DFT results

In experiments on Ga0.5In0.5N (alloy, wurtzite, P63mc), the band gap is 1.75 eV (film, 295 K, optical absorption). Within HSEsol, trigonal ordered Ga0.5In0.5N (P3m1) is found to have a calculated lowest direct bandgap of 1.403 eV.